Calculations on La2Ni4P3 [I-4m2] with DFT-r2SCAN yield an average QTAIM atomic volume of La of 19.5 Å^3, an average QTAIM atomic volume of Ni of 14.0 Å^3 and an average QTAIM atomic volume of P of 17.4 Å^3.
Calculations on KU(BO3)2 [R-3] with r²SCAN+U yield a K 3p electron count per atom (filled states) of 6.0, a barycentre of the filled part of the K 3p band referenced to the valence band edge Ev of -11.73 eV, a U 6d electron count per atom (filled states) of 1.6, a barycentre of the filled part of the U 6d band referenced to the valence band edge Ev of -4.25 eV, a U 5f electron count per atom (filled states) of 2.5 and a barycentre of the filled part of the U 5f band referenced to the valence band edge Ev of -1.50 eV.
With DFT-r2SCAN, we obtain for Sr3Ag2In [P4/mmm] an avg. Bader charge (Sr) of 1.28 e, an avg. Bader charge (Ag) of -1.25 e and an avg. Bader charge (In) of -1.34 e.
With DFT-r2SCAN, we obtain for Sn4O(PO4)2 [P21/c] an energy separation ΔE to the next valence band of 0.00 eV.
Calculations on Ta2RuPtSn2 [I-42d] with DFT-r2SCAN yield an energy separation ΔE to the next valence band of 0.00 eV.
Calculations on La2Fe3Al9 [C2/c] with DFT-r2SCAN yield a closest Fe–Al contact distance of 2.58 Å, an Al–Al nearest-neighbor distance of 2.60 Å and a closest La–Al contact distance of 3.10 Å.
With DFT-r2SCAN, we obtain for CaAgZn3 [I4mm] a Zn–Zn nearest-neighbor distance of 2.53 Å, a closest Ag–Zn contact distance of 2.56 Å and a closest Ca–Zn contact distance of 3.22 Å.
With r²SCAN+rVV10, we obtain for Ta3Pd3Te14 [P21/m] a calculated electronic band gap Eg with SOC included of 0.00 eV. Measurements on it find a band gap of 0 eV (monoclinic layered, PdTe2 chains, metallic, no gap).
Calculations on NiBr2 [R-3m] with r²SCAN+U+rVV10 yield an avg. Bader charge (Ni) of 1.01 e and an avg. Bader charge (Br) of -0.50 e.
Calculations on cubic Na3Sb with r²SCAN+rVV10 yield a calculated Eg (direct) of 1.17 eV and a calculated electronic band gap Eg with SOC included of 1.00 eV. Experiment gives Na3Sb (hexagonal, Na3As type, P63/mmc) a band gap of 1.1 eV (n-type). Experiment gives Na3Sb (hexagonal, P63/mmc) a band gap of 1.1 eV (n-type photocathode).
Calculations on Sr3Pd4Zn4 [I-43m] with DFT-r2SCAN yield a g(EF) of 0.60 per eV per atom.
Calculations on YSiF7 [P21] with r²SCAN shifted to the HSE06 gap yield an index of refraction at 589 nm along a principal axis tilted 33° from a of 1.43, a refractive index n along [010] at λ = 589 nm of 1.43 and a refractive index (589 nm, 45° from c) of 1.44.
Calculations on AgCuSbO4 [Imma] with r²SCAN+U yield an average QTAIM atomic volume of Ag of 18.9 Å^3, an average QTAIM atomic volume of Cu of 10.9 Å^3, an average QTAIM atomic volume of Sb of 9.4 Å^3 and an average QTAIM atomic volume of O of 12.6 Å^3.
With DFT-r2SCAN, we obtain for CaAl4S7 [Pmn21] an electron DOS effective mass of 0.91 m_0, a 300 K effective density of conduction-band states NC of 2.2e+19 cm^-3, a spacing of the two lowest CBs of 0.05 eV, a mh of 2.9 m_0, a density-of-states mass md* for holes of 4.6 m_0 and an effective density of states for holes at T = 300 K of 2.4e+20 cm^-3.
Calculations on Mn5Te8 [P-3m1] with r²SCAN+rVV10 yield a Mn 3d electron count per atom (filled states) of 5.5, a barycentre of the filled part of the Mn 3d band referenced to the Fermi energy of -3.64 eV, a Te 5s electron count per atom (filled states) of 1.9, a barycentre of the filled part of the Te 5s band referenced to the Fermi energy of -11.44 eV, a Te 5p electron count per atom (filled states) of 4.5 and a barycentre of the filled part of the Te 5p band referenced to the Fermi energy of -3.02 eV.
Calculations on CaMnAs2 [P4/nmm] with DFT-r2SCAN yield a plasma frequency ωp of 4.43 eV, an rms Fermi velocity ⟨v_F²⟩^(1/2) of 8.93 ×10⁵ m/s, a product of resistivity and mean free path of 33.3 ×10⁻¹⁶ Ω m², a minimum plasma frequency of 0.18 eV, a plasma frequency along the direction where it is highest of 5.42 eV and a ρλ product along the best axis of 22.3 ×10⁻¹⁶ Ω m².